Benchmark for Eu5Sn3S12 (Pmc21)

Volume
- calculated, r2SCAN meta-GGA: 23.08 Å³/atom
- lab: 22.83 Å³/atom (diffraction)

Density
- calculated, r2SCAN meta-GGA: 5.4 g/cm³
- lab: 5.4 g/cm³ (orthorhombic Pm2_1b, single crystal, X-ray density)
- lab: 5.28 g/cm³ (orthorhombic, directly measured)